{"formula": "AlSF", "sg": "Amm2, no. 38", "xc": "r2SCAN+D3(BJ)", "computed bandgap [eV]": 3.18}
{"formula": "Ni2PtMn", "sg": "P4/mmm, no. 123", "xc": "r2SCAN", "lowest zone-center optical phonon frequency (negative if imaginary) [cm-1]": 157.6}
{"formula": "SnCuMn", "sg": "Pnma, no. 62", "xc": "PET-OMat-S (machine-learned potential)", "E_f [eV atom⁻¹]": 0.13}
{"formula": "SiF4", "sg": "C2/c", "case": "+2% biaxial strain in the (001) plane", "xc": "HSE06+D3", "average volume per atom [Å3/atom]": 15.5, "experiment": "unstrained SiF4 (I-43m): volume 15.83 Å³/atom (diffraction)"}
{"formula": "Te2As2Se", "sg": "R-3m, no. 166", "xc": "r2SCAN+D3(BJ)", "E_f [eV atom⁻¹]": -0.05}
{"formula": "In2GaP3", "sg": "P-4m2", "xc": "r2SCAN", "E_f [eV atom⁻¹]": -0.40}
{"formula": "Fe3MnS4", "sg": "P-42m, no. 111", "xc": "PBEsol", "net spin moment [μB/atom]": 0.13}
{"formula": "Zr3Mo13", "sg": "Amm2", "case": "on the lattice of V3Mo13", "xc": "r2SCAN+SOC", "electronic density of states near the Fermi level (within about 0.4 eV) [states/eV per atom]": 0.583}
{"formula": "AlAu5NiRu", "sg": "Pmm2, no. 25", "xc": "SevenNet-l3i5 (machine-learned potential)", "bulk modulus [GPa]": 155}
{"formula": "RuRbCsCl4Br2", "sg": "I-4m2, no. 119", "xc": "HSEsol", "remark": "doubtful: the run may have ended in a false, metastable or unconverged electronic or spin state", "computed bandgap [eV]": 0.00}
{"formula": "PbSnTe2", "sg": "P-1", "case": "C2/m order", "xc": "r2SCAN", "unit-cell parameter a [angstrom]": 4.563, "unit-cell edge length b [angstrom]": 7.893, "unit-cell edge length c [angstrom]": 7.917, "density [g cm⁻³]": 7.179, "average nearest-neighbour interatomic distance [angstrom]": 3.206}
{"formula": "GaB2NSb2", "sg": "P3m1, no. 156", "xc": "PET-MAD-S 1.6 (machine-learned potential)", "C44 [GPa]": 55.50, "VRH Poisson's ratio": 0.221, "longitudinal sound velocity v_l (polycrystalline) [km/s]": 5.740, "polycrystalline transverse sound velocity [km/s]": 3.435, "Debye temperature from elastic constants [K]": 446.9}
{"formula": "Al7P6Sb", "sg": "Cm", "xc": "BEEF-vdW", "computed bandgap [eV]": 0.79}
{"formula": "GdH3", "sg": "P63/mmc", "case": "-1% biaxial strain in the (0001) plane", "xc": "mBEEF", "electronic density of states near the Fermi level (within about 0.2 eV) [states/eV per atom]": 0.019, "largest local magnetic moment (spin contribution) [Bohr magnetons]": 6.847, "energy relative to the unstrained structure [meV per atom]": 1.706, "average in-plane stress (tensile positive) [GPa]": -2.387}
{"formula": "Ca4S3", "sg": "R-3m, no. 166", "xc": "r2SCAN", "unit-cell parameter a [angstrom]": 4.004, "unit-cell edge length c [angstrom]": 39.41, "density [g cm⁻³]": 2.336, "average nearest-neighbour interatomic distance [angstrom]": 2.835}
{"formula": "LaHBrI", "sg": "P-3m1, no. 164", "xc": "HSE06+D3(BJ)", "average volume per atom [Å3/atom]": 26.0}
{"formula": "Li3NaO4", "sg": "P-1, no. 2", "case": "P-1 configuration, 56% heteroatomic pairs", "xc": "SevenNet-0+D3(BJ) (machine-learned potential)", "remark": "doubtful: the cells may differ in a second way, such as a distortion that only some of them made, so their differences needn't come from the stated change", "average volume per atom [Å3/atom]": 10.1}
{"formula": "Nb2TaTi3GeSi2", "sg": "Ima2, no. 46", "xc": "r2SCAN", "E_f [eV atom⁻¹]": -0.67}
{"formula": "LaHg2Zn", "sg": "Fm-3m", "xc": "LDA", "longitudinal sound velocity v_l (polycrystalline) [km/s]": 2.714, "polycrystalline transverse sound velocity [km/s]": 0.663, "Debye temperature from elastic constants [K]": 79.73}
{"formula": "Ru3CrV4", "sg": "P4/mmm, no. 123", "xc": "PBEsol", "average volume per atom [Å3/atom]": 12.8}
{"formula": "Ni3Ca2As", "sg": "R-3m, no. 166", "case": "shear strain of +3.6% between the [0001] and [11-20] directions", "xc": "SCAN+rVV10", "electronic density of states near the Fermi level (within about 0.2 eV) [states/eV per atom]": 0.543}
{"formula": "SnCs2ClBr5", "sg": "I4mm, no. 107", "xc": "PET-MAD-S 1.6 (machine-learned potential)", "remark": "without LO-TO splitting", "ω_max(Γ) [cm-1]": 269}
{"formula": "K3AsP2", "sg": "C2/c", "xc": "LMBJ", "computed bandgap [eV]": 1.07}
{"formula": "BAs", "sg": "P42/mnm", "xc": "r2SCAN", "hole conductivity effective mass (directional harmonic mean) [m_e]": 0.292}